First-principles data

Calculations on ZnK2O2 (I4/mmm) with LDA (remark: doubtful: it includes the strain energy of another functional's geometry) yield an enthalpy of formation of -1.5 eV atom⁻¹.
With r2SCAN, we obtain for ordered Cs1.5Na0.5MoO4 (P-3m1) an enthalpy of formation of -2.3 eV atom⁻¹. When Cs3NaMo2O8 (P-3m1) is measured, the formation enthalpy is -3000 kJ/mol for Cs3Na(MoO4)2 (glaserite type, powder, 298.15 K, solution calorimetry in 2 M HNO3).
With r2SCAN, we obtain for ordered KAgSe0.5Te0.5 (P-6m2) an enthalpy of formation of -0.8 eV atom⁻¹.
With r2SCAN, we obtain for Ge4O2SBr2 (C2/m) an enthalpy of formation of -0.7 eV atom⁻¹.
With PBEsol, we obtain for Ni5Pt (P-6m2) an enthalpy of formation of 0.1 eV atom⁻¹.
Calculations on W3HfTa (I4mm) with rMS-RPBEl (remark: doubtful: it includes the strain energy of another functional's geometry) yield an enthalpy of formation of 0.0 eV atom⁻¹.
Calculations on Ag4RuCuSc4 (Cmmm) with r2SCAN yield an enthalpy of formation of -0.4 eV atom⁻¹.
With BEEF-vdW, we obtain for ordered Mg0.2Cd0.8Te0.6S0.4 (Cm) an enthalpy of formation of -0.6 eV atom⁻¹.
Calculations on InAl3P2As2 (Cm) with PBEsol yield an enthalpy of formation of -0.4 eV atom⁻¹.
With LDA, we obtain for Ba2AsCl (R-3m) an enthalpy of formation of -1.8 eV atom⁻¹.
With HSE06, we obtain for CaMgTe2 (P4/mmm) an enthalpy of formation of -1.3 eV atom⁻¹.
With LDA, we obtain for CoTi2N (Cmcm) (remark: doubtful: it includes the strain energy of another functional's geometry) an enthalpy of formation of -1.2 eV atom⁻¹.
With PBEsol, we obtain for ordered CdS0.2Te0.8 (I-4) an enthalpy of formation of -0.4 eV atom⁻¹.
With PET-OMAD-S (machine-learned potential), we obtain for SnMgLi2Se3S (P1) an enthalpy of formation of -1.0 eV atom⁻¹.
With HSE06, we obtain for NbHf3N4 (Pmmm) an enthalpy of formation of -1.6 eV atom⁻¹.
Calculations on SrPtAuIn (R3m) with PBEsol yield an enthalpy of formation of -0.6 eV atom⁻¹.